DFT results

[PET-OMat-S (machine-learned potential)] CeLaCo2Si2 (P4mm): Voigt–Reuss–Hill shear modulus = 51.03 GPa, Hill Young's modulus EH = 125.4 GPa, elastic stiffness coefficient c11 = 152.0 GPa, elastic stiffness coefficient c12 = 37.79 GPa, elastic stiffness coefficient c13 = 48.08 GPa, elastic stiffness coefficient c33 = 123.3 GPa
[r²SCAN+rVV10] ordered Hf0.5Ti0.5N (C2/m): electronic density of states near the Fermi level (within about 0.2 eV) = 0.313 states/eV per atom
[LDA] ScAgC2 (P4/nmm), external pressure of 4 GPa: electronic density of states near the Fermi level (within about 0.2 eV) = 0.202 states/eV per atom
[PBE] LuTiNi11 (Imm2): formation energy per atom = -0.3 eV per atom
[MACE-MPA-0 (machine-learned potential)] carborundum (R3m): atomic volume = 11 Å^3/atom [experiment: SiC (P3m1): volume = 10.33 Å³/atom (diffraction)]
[MACE-MPA-0 (machine-learned potential)] Sr2PtO2S2 (Imm2), under uniaxial strain of +0.5% in the [001] direction: elastic strain energy = 0.141 meV/atom, uniaxial stress (+ tensile, − compressive) = 0.474 GPa
[LDA] antiperovskite CdCNi3 (Pm-3m): frequency of the lowest Γ-point optical mode (negative values denote imaginary frequencies) = 128.2 cm^-1
[GFN1-xTB (tight binding)] InGa4As5 (Imm2): atomic volume = 24 Å^3/atom
[AM05] MoS2, sheet: calculated direct band gap = 1.817 eV
[rev-vdW-DF2] W2SSe3 (P-3m1), P-3m1 order with 20% unlike pairs: formation energy per atom = -0.6 eV per atom
[Tersoff (force field)] ordered Ge0.3Si0.7 (Cm), -2% isotropic strain within the (100) plane: atomic volume = 20 Å^3/atom
[revPBE] LiCr2InF8 (I422), spins antiparallel between neighbouring (101) planes: max. atomic spin moment ms = 3.451 Bohr magnetons
[PBE] Cd3SSeTe (P3m1), at the lattice parameters of Hg3SSeTe: bulk modulus K = 37 GPa
[r2SCAN] Mg2ZnO3 (I4/mmm), shear strain of +3% between the [001] and [110] directions: calculated direct band gap = 4.051 eV
[MACE-MPA-0 (machine-learned potential)] boron nitride (P63/mmc): formation energy per atom = 0.4 eV per atom [experiment: BN (hexagonal, P63/mmc): formation enthalpy = -252.5 kJ/mol (298 K)]
[r²SCAN+rVV10] ordered Rb0.5K0.5AlF4 (Cmmm): frequency of the lowest Γ-point optical mode (negative values denote imaginary frequencies) = -36.58 cm^-1